Simulation summary

At the HSE06 level, CaCl2-type PtO2 shows a longest O–X distance (X = first-shell neighbor) of 1.997 Å.

According to PET-OMAD-S (machine-learned potential), CaSeO4 (space group I41/a) has a cell volume per atom of 12.3 Å^3/atom.

According to r2SCAN, Ge3N4 (space group P31c) (uniaxial strain ∥ [11-20]: +2.4%) (remark: without LO-TO splitting) has a maximum zone-center phonon frequency (no LO-TO splitting) of 894 cm⁻¹. In the lab, unstrained Ge3N4 (Fd-3m) shows a highest zone-centre phonon of 854 cm⁻¹ (polycrystal, Raman).

At the Stillinger-Weber (force field) level, Cd3Zn3S2Se4 (space group P3m1) (remark: without LO-TO splitting) shows a maximum zone-center phonon frequency (no LO-TO splitting) of 419 cm⁻¹.

At the PET-MAD-S 1.6 (machine-learned potential) level, YRhC2 (space group Amm2) shows a cell volume per atom of 13.3 Å^3/atom.

At the r2SCAN level, LiYSn2 (space group I4/mmm) shows a crystal density of 5.761 g cm⁻³, an average nearest-neighbour interatomic distance of 3.222 Å, a cell parameter a of 4.627 Å, a lattice constant c of 8.973 Å and a ⟨d⟩ from the Li site to its 12 NNs of 3.239 Å.

At the PBEsol level, In2Ga5As7 (space group R3m) (remark: without LO-TO splitting) shows a maximum zone-center phonon frequency (no LO-TO splitting) of 268 cm⁻¹.

At the PBEsol level, InScO3 (space group P6_3/mmc) (constrained to the InGaO3 lattice) shows an average nearest-neighbour interatomic distance of 2.013 Å and a ⟨d⟩ from the Sc site to its 5 NNs of 1.966 Å.

At the PBEsol level, YZr3N4 (space group Cmmm) shows a ΔH_f of -1.92 eV per atom.

At the DD-r2SCANH level, ordered Mg0.5Cd0.5S0.25Se0.75 (space group P3m1) ((11-20) plane strained biaxially by +2%) shows a calculated E_g^dir of 2.723 eV.

At the HSE06 level, B4CO4 (space group I-4) (under 5 GPa) shows a calculated E_g^dir of 7.372 eV.

At the r2SCAN level, YScSe2O6F2 (space group Pm) shows a calculated E_g^dir of 4.212 eV.

At the SOGGA11 level, WPt2Ni (space group I4/mmm) shows a ΔH_f of -0.31 eV per atom.

According to PBEsol, Zr4InO2Se (space group P-6m2) has a compression modulus of 138 GPa.

According to PBEsol, RbNaS (space group P4/nmm) (uniaxial strain ∥ [001]: +0.5%) has a lowest zone-centre optic mode frequency (negative when imaginary) of 65.27 cm⁻¹, a mean κ_lat (T = 300 K) of 1.493 W/m-K, a lattice thermal conductivity perpendicular to the c axis at room temperature of 1.618 W/m-K, a c-axis lattice thermal conductivity at room temperature of 1.242 W/m-K and an average lattice thermal conductivity of the isotopically pure crystal at room temperature of 1.496 W/m-K.

According to BEEF-vdW, YZrNb2Ge2 (space group P4mm) has a cell volume per atom of 20.0 Å^3/atom.